First-principles data

Compound & Space group & System & Theory & Remark & Result & experiment \\
\hline
phosphorus trifluoride & #40 & at p = 2 GPa & HSE06+D3 & - & theoretical energy band gap 7.33 eV & - \\
MgLi$_{2}$SiS$_{4}$ & #39 & - & PBEsol+D3(BJ) & doubtful: it includes the strain energy of another functional's geometry & E − E(I$\bar{4}$2m ordering) 158.2 meV/atom & - \\
Ga$_{3}$B$_{3}$As$_{4}$Bi$_{2}$ & #156 & [11$\bar{2}$0] axis strained uniaxially by +1.5% & HSE06 & - & theoretical energy band gap 0.29 eV & - \\
Mn$_{2}$IrIn & #216 & with the lattice vectors of Mn$_{2}$CoIn & MS-PBEl & - & net spin moment 0.21 μ_B/atom & - \\
HfMn$_{3}$Ga$_{8}$ & #156 & - & TM & - & N(E) within ~0.4 eV of E$_{F}$ 0.464 states/eV per atom; spin polarization around the Fermi energy -8.77 %; largest local spin magnetic moment μ$_{spin}$ 3.671 μ_B & - \\
Li2PdIn & F-43m & - & PET-OMat-S (machine-learned potential) & - & G$_{Hill}$ 17.07 GPa; aggregate Young's modulus Y (VRH) 46.55 GPa; second-order elastic constant C$_{11}$ 64.42 GPa; second-order elastic constant C$_{12}$ 52.88 GPa; second-order elastic constant C$_{44}$ 33.90 GPa; ν$_{H}$ 0.363 & - \\
VMnSe5 & P21/m & - & r2SCAN+rVV10 & - & formation energy per atom -0.65 eV per atom & - \\
montroydite (mercuric oxide) & - & [010] axis strained uniaxially by -2.4% & r2SCAN+D3(BJ) & - & theoretical energy band gap 1.25 eV & unstrained HgO (Pnma): band gap = 1.9 eV (powder) \\